{"compound": "AlSBr", "space_group": "Pna2₁, No. 33", "method": "r²SCAN+D3", "strongest IR peak position [cm-1]": 500, "maximum IR mode intensity [km/mol per formula unit]": 369, "total integrated infrared absorption intensity per unit volume [km/mol per Å³]": 9.66, "strength of the most intense infrared absorption line normalised to the summed strength of all lines [%]": 45, "highest zone-centre vibrational wavenumber excluding the longitudinal-optical (LO) shift [cm-1]": 599}
{"compound": "delafossite CuInO₂", "experiment": "highest zone-centre phonon = 678 cm⁻¹ (3-layer polytype, powder, Raman)", "method": "r2SCAN", "strongest IR peak position [cm-1]": 379, "maximum IR mode intensity [km/mol per formula unit]": 1057, "total integrated infrared absorption intensity per unit volume [km/mol per Å³]": 31.80, "strength of the most intense infrared absorption line normalised to the summed strength of all lines [%]": 61, "highest zone-centre vibrational wavenumber excluding the longitudinal-optical (LO) shift [cm-1]": 671}
{"compound": "SbBrCl₂", "space_group": "Pnma, No. 62", "method": "r²SCAN+D3", "strongest IR peak position [cm-1]": 283, "maximum IR mode intensity [km/mol per formula unit]": 237, "total integrated infrared absorption intensity per unit volume [km/mol per Å³]": 4.93, "strength of the most intense infrared absorption line normalised to the summed strength of all lines [%]": 39, "highest zone-centre vibrational wavenumber excluding the longitudinal-optical (LO) shift [cm-1]": 343}
{"compound": "Lu₂CrSbO₇", "space_group": "C2/c, No. 15", "method": "r²SCAN+U", "strongest IR peak position [cm-1]": 388, "maximum IR mode intensity [km/mol per formula unit]": 760, "total integrated infrared absorption intensity per unit volume [km/mol per Å³]": 65.48, "strength of the most intense infrared absorption line normalised to the summed strength of all lines [%]": 9, "highest zone-centre vibrational wavenumber excluding the longitudinal-optical (LO) shift [cm-1]": 806}